DFT results

crystal & symmetry & functional & volume [Å³ per atom] & lab value \\
\hline
tetragonal indium(II) selenide & I4/mmm & DFT (r2SCAN) & 25.0 & - \\
cubic triberyllium dinitride & Ia$\bar{3}$ & DFT (r2SCAN) & 6.7 & volume 6.75 Å³/atom (diffraction) \\
orthorhombic Bi$_{2}$MgO$_{5}$ & Cmcm & DFT (r2SCAN) & 15.4 & - \\
tetragonal BaNbO$_{2}$N & P4mm & DFT (r2SCAN) & 14.7 & - \\
CsZn4P3 & P4/mmm & DFT (r2SCAN) & 21.4 & volume 21.56 Å³/atom (200 K, diffraction) \\
orthorhombic SrAuBi$_{2}$ & Cmcm & r²SCAN+rVV10 & 30.2 & - \\
tetragonal silver(I) perrhenate & I4$_{1}$/a & DFT (r2SCAN) & 13.9 & volume 14.18 Å³/atom (297 K, diffraction) \\
rhombohedral Hf$_{5}$Al$_{2}$C$_{3}$ & R$\bar{3}$m & DFT (r2SCAN) & 15.8 & - \\